Computed values

[DFT-PBEsol] ordered NiSi0.5Ge0.5 [Fm-3m]: minimum optical phonon frequency ω_min at the Γ point (imaginary modes negative) = 125.5 cm⁻¹
[DFT-PBEsol] ordered Ga0.25Al0.75P [Pmm2], -1.5% (100) biaxial strain (remark: doubtful): relative permittivity εr (electronic contribution, averaged over directions) = 8.861, isotropically averaged refractive index n(λ → ∞) = 2.977
[PET-OMAD-S (machine-learned potential)] MgO3Sn2 [Pmn21]: volume = 18.7 Å3/atom
[SevenNet-0+D3(BJ) (machine-learned potential)] zirconium germanate (ZrGeO4) [Cmmm]: E_form = -2.51 eV atom⁻¹
[vdW-DF-cx] Hf2Ir5Mn [Amm2]: density of states N(E) averaged over approximately EF ± 0.2 eV = 0.713 states/eV per atom, spin polarisation near the Fermi level = -0.27 %, largest local magnetic moment (spin contribution) = 3.180 μB
[SevenNet-l3i5 (machine-learned potential)] Cs4RbCuO2Se [P4/mmm]: VRH shear modulus G = 7.16 GPa, polycrystalline Young's modulus (Hill) = 19.07 GPa, single-crystal elastic constant C11 = 31.92 GPa, single-crystal elastic constant C12 = 10.44 GPa, single-crystal elastic constant C13 = 11.45 GPa, single-crystal elastic constant C33 = 40.03 GPa
[PBEsol+DMFT] C3NV2Zr2 [R-3m]: largest long-lived d-shell local moment in the paramagnetic state = 0.334 μB, highest instantaneous on-site magnetic moment of the d electrons = 1.786 μB, quasiparticle mass enhancement 1/Z = 1.330
[MACE-MPA-0 (machine-learned potential)] CoFeMnNi [I-4m2]: volume = 11.5 Å3/atom
[DFT-PBEsol] ordered Zr0.5Ti0.5Co [P4/mmm], P4/mmm ordered phase, 33% dissimilar pairs: density of states N(E) averaged over approximately EF ± 0.4 eV = 1.036 states/eV per atom, total energy with respect to the Fm-3m-ordered phase = -32.87 meV/atom
[DFT-PBEsol] Co4Ni2PdPt [Cmmm], pressurized to 10 GPa: lattice constant a = 5.064 Å, unit-cell parameter b = 10.04 Å, lattice parameter c = 3.531 Å, density = 12.11 g/cm^3, average nearest-neighbour interatomic distance = 2.396 Å, average nearest-neighbor distance at the 12-coordinate Co site = 2.514 Å
[revTPSS] CuLa2NiSi4 [Amm2]: density of states N(E) averaged over approximately EF ± 0.2 eV = 0.291 states/eV per atom
[DFT-r2SCAN] Ba2Mo3O8 [C2/m]: magnetic moment per atom = 0.46 Bohr magnetons per atom
[r2SCAN+D3(BJ)] C2H8FN4O4P [Cc], at 1.5 GPa: lattice constant a = 6.585 Å, unit-cell parameter b = 6.697 Å, lattice parameter c = 15.59 Å, density = 1.984 g/cm^3, average nearest-neighbour interatomic distance = 1.150 Å, minimum first-shell distance around H = 1.008 Å; vs experiment: C2H8FN4O4P (Cc): a = 6.657, b = 6.995, c = 16.288 Å (single crystal, 119.8 K, single-crystal X-ray diffraction, on the paper's own axes)
[DFT-PBEsol] EuGe2Mg2 [I4/mmm]: density = 5.275 g/cm^3, average nearest-neighbour interatomic distance = 2.750 Å, lattice constant a = 4.348 Å, lattice parameter c = 11.52 Å, average nearest-neighbor distance at the 16-coordinate Eu site = 3.463 Å
[PBEsol+SOC] CoFe [Pmma] (remark: not the ground state): density of states N(E) averaged over approximately EF ± 0.2 eV = 1.794 states/eV per atom, largest local magnetic moment (spin contribution) = 0.889 μB, magnitude of the largest atomic orbital magnetic moment = 0.023 μB; vs experiment: CoFe (Pm-3m): ordered moment = 2.8 μB (for Fe, ordered alloy, approximate, neutron diffraction and magnetization)
[PET-OMAD-S (machine-learned potential)] Ag2MgSe4Sn [I-42m]: VRH shear modulus G = 14.09 GPa, polycrystalline Young's modulus (Hill) = 38.61 GPa, single-crystal elastic constant C11 = 59.14 GPa, single-crystal elastic constant C12 = 44.96 GPa, single-crystal elastic constant C13 = 43.90 GPa, single-crystal elastic constant C33 = 63.98 GPa
[DFT-r2SCAN] As3La6P2Sb [Cm]: E_form = -1.77 eV atom⁻¹
[vdW-DF-C09] LiRhTlV [F-43m]: single-crystal elastic constant C44 = 40.22 GPa, isotropic Poisson ratio (VRH) = 0.390, vL (polycrystal) = 4.317 km/s, polycrystalline shear wave velocity = 1.832 km/s, elastic Debye temperature θD = 249.5 K
[DFT-r2SCAN] Pb3Be3S2Se4 [Cm], +1.5% uniaxial strain along [010] (remark: doubtful): average electron effective mass = 0.98 m_e
[DFT-HSE06] FeMn3Pd3 [Cm] (remark: not the ground state): theoretical VBM–CBM gap = 0.00 eV
[DFT-r2SCAN] H6Rb3Rh [Fm-3m], pressurized to 3 GPa: volume = 14.9 Å3/atom
[PET-MAD-S 1.6 (machine-learned potential)] Mg3Se2Sn3Te4 [C2/m]: volume = 27.9 Å3/atom
[optPBE-vdW] MnFe5Co2 [I4/mmm]: magnetic moment per atom = 2.10 Bohr magnetons per atom
[PET-OMat-S (machine-learned potential)] AuPt2Sr6 [P-31m]: volume = 39.6 Å3/atom